First-principles data

ordered Si0.5Ge0.3Sn0.2 (Cm), uniaxial [001] strain of -1.5% / DFT-PBEsol / volume: 23.1 Å^3/atom
CuKSe (P4/nmm) / DFT (r2SCAN) / volume: 22.8 Å^3/atom; vs experimental value: CuKSe (P63/mmc): volume 24.06 Å³/atom (diffraction)
Mn6Mo3CrV2 (I4mm) / MACE-MPA-0 (machine-learned potential) / volume: 12.6 Å^3/atom
α-B2O3 (P3121), started as P3121 / MACE-MPA-0 (machine-learned potential) / volume: 10.2 Å^3/atom; vs experimental value: volume 9.05 Å³/atom (diffraction)